Formula	Symmetry	System	Method	Remark	Result	experiment
Sc₅Pt₂Bi	I4/mcm, tetragonal	-	r2SCAN meta-GGA	-	theoretical density 7.90 g/cm3; decomposition energy ΔEd (compound minus competing phases) 38 meV per atom; cohesive energy 5.18 eV atom⁻¹; DOS(EF) 0.92 per eV per atom	-
AgHgS	C2/m, monoclinic	-	HSE06 hybrid DFT	-	magnetization M 0.00 μB per atom	-
ordered CdSe₀.₈S₀.₂	R3m, rhombohedral	-	r2SCAN+rVV10	-	volume per atom 27.7 Å^3/atom	-
Ca₂ZnSi₂O₇	P4̄2₁m, tetragonal	(1 1 1) surface	r2SCAN meta-GGA	-	surface energy 1.15 J/m²	-
ScSbS3	Pnma	(001) surface	r2SCAN meta-GGA	-	IP 6.04 eV	-
CrTaO₄ (chromium tantalate)	Cmmm, orthorhombic	-	r2SCAN+U	-	shear modulus 118 GPa; E 304 GPa	CrTaO4 (alloy, P42/mnm): shear modulus 107 GPa, Young's modulus 268 GPa
Zr₃Fe₄Si₄	Immm, orthorhombic	(0 1 1) surface	r2SCAN meta-GGA	-	E_vac − EF 3.75 eV	-
Pd₁₂Au₃Sb	Im3̄m, cubic	-	r2SCAN meta-GGA	-	theoretical density 13.20 g/cm3; decomposition energy ΔEd (compound minus competing phases) -6 meV per atom; cohesive energy 4.05 eV atom⁻¹; DOS(EF) 0.87 per eV per atom	-
SrLuCuS₃	Cmcm, orthorhombic	-	a search for surface states (r2SCAN+rVV10)	may differ on a face or cut of like energy	calculated intrusion of empty surface bands into the bulk gap 0.00 eV; calculated extent of occupied surface states into the band gap 0.00 eV; calculated total extent of surface states into the band gap 0.00 eV	-
schafarzikite-type CoSb₂O₄	-	-	r2SCAN+U (on a learned potential's structures, which DFT didn't relax again where its forces were small, with any size correction from that potential's own relaxations)	here with no correction for the supercell's size	oxygen vacancy migration energy for three-dimensional diffusion 1.45 eV	-
Sc₂SbTe	R3̄m, rhombohedral	-	r2SCAN+rVV10	-	B0 70 GPa	-
In2Ge2O7	Fd-3m	-	r2SCAN's harmonic phonons, and in part a learned potential's expansion of a structure that it relaxed and DFT didn't	-	zero-point correction to Eg calculated with r2SCAN phonons -530 meV; Eg(300 K) − Eg(static) with r2SCAN phonons -685 meV; band gap temperature coefficient near 300 K (r2SCAN phonons) -0.909 meV/K	-
Ag₁₆CuZn₇Sn₈Te₈S₂₄	Cm, monoclinic	(1 0 0) surface	r2SCAN+rVV10	-	surface energy 0.51 J/m²	-
La₂Ga₄O₉	Pbam, orthorhombic	-	r2SCAN+rVV10	-	volume per atom 13.0 Å^3/atom	-
La₁₆IrSi₁₁	P4̄, tetragonal	(1 2 1) surface	r2SCAN meta-GGA	-	surface energy 0.97 J/m²	-
Ga4Sb3As	P-43m	interstitial Se	the study of a defect (r2SCAN+rVV10, against HSE06's band edges)	-	ΔEf of the defect at midgap under optimal growth conditions for its formation 2.28 eV	-